Calculated properties

Sc$_{3}$InN$_{4}$ (Cmmm), -2% [001] uniaxial strain | PBE | hole mass (harmonic mean over directions): 0.374 m_e | energy relative to the unstrained cell: 5.477 meV/atom | uniaxial stress, positive in tension: -7.368 GPa
ScMn$_{2}$Sb$_{2}$ (P-3m1), biaxially strained by -2.4% in the (0001) plane | PW91 | magnetic moment: 0.00 μB per atom
wurtzite InP (P63mc) | Vashishta (force field) | transverse speed of sound in a polycrystal: 2.608 km/s | elastic Debye temperature: 293.2 K; vs measured: InP (F-43m): Debye temperature 425 K; InP (zincblende, F-43m): transverse speed of sound 3.1 km/s (300 K)
FePb$_{2}$TaO$_{6}$ (Fm-3m) | PBEsol (remark: not the ground state) | magnetic moment: 0.50 μB per atom
Ni$_{4}$Ag$_{3}$Sn$_{11}$ (Amm2) | PBE | formation energy: -0.04 eV per atom
SnSiGe (Cm) | SevenNet-0 (machine-learned potential) | formation energy: 0.08 eV per atom
Mg$_{6}$GaSb (Pmm2) | PBEsol | volume: 21.6 Å³ per atom
Sn$_{3}$PbS$_{2}$Se$_{2}$, 2D slab, -1.5% in-plane biaxial strain | PBEsol (remark: doubtful) | ionization energy: 4.29 eV
Al$_{3}$PAs$_{2}$ (Imm2) | r2SCAN | volume: 22.1 Å³ per atom
Si7Ge (P-43m), on the lattice of SnSi7 | SevenNet-l3i5 (machine-learned potential) | bulk modulus: 65 GPa
BaSrTiRuO$_{6}$ (P4mm), biaxially strained by -1.5% in the (110) plane | PBE | strain normal to the (110) plane: 1.043 %
NiRu (P4/mmm) | PBEsol (remark: without LO-TO splitting) | highest zone-center phonon: 243 cm⁻¹
MgZnO$_{2}$ (P4/mmm), biaxially strained by -0.75% in the (100) plane | rigid-ion Morse (force field) | volume: 9.2 Å³ per atom
Ga$_{2}$BP$_{3}$ (Imm2), biaxially strained by -1.5% in the (001) plane | HSE06@PBE | theoretical band gap: 1.39 eV
cubic magnesium stannide | PBEsol | volume: 25.7 Å³ per atom; vs measured: volume 25.80 Å³/atom (diffraction)
Sr$_{2}$ZrSnO$_{6}$ (P4/m), biaxially strained by -0.5% in the (110) plane | HSE06@PBE | theoretical band gap: 5.25 eV
CaLuVO4 (Aem2) | PBE+U | formation energy: -3.26 eV per atom
AlGa$_{3}$B$_{4}$N$_{4}$P$_{4}$ (P-6m2), biaxially strained by +1% in the (0001) plane | PBE+D3(BJ) | lattice constant a: 6.441 Å | lattice constant c: 6.661 Å | density: 3.187 g/cm³ | mean distance to the nearest neighbour: 1.852 Å | shortest distance from Ga to its first shell of neighbours: 1.868 Å | longest distance from Ga to its first shell of neighbours: 1.873 Å
Pb$_{5}$S$_{3}$Te$_{2}$ (I4/mmm) | rev-vdW-DF2 | theoretical smallest direct gap: 0.241 eV
Hf$_{3}$ZrN$_{4}$ (I4/mmm) | PET-OMat-S (machine-learned potential) | volume: 11.8 Å³ per atom
RuMo2Si6 (P-3m1) | MACE-MPA-0 (machine-learned potential) | lowest optical phonon at the zone centre (negative if imaginary): 87.55 cm⁻¹
NaGaP$_{2}$S$_{7}$ (C2) | PBEsol | electron effective mass: 1.40 electron masses
HfZr$_{3}$Si$_{4}$ (Pmmm), with the lattice vectors of HfTi$_{3}$Si$_{4}$ | PBEsol | theoretical band gap: 0.00 eV
GeGa$_{2}$Te$_{4}$ (I-4m2) | LDA | density of states within about 0.2 eV of the Fermi level: 0.609 states/eV per atom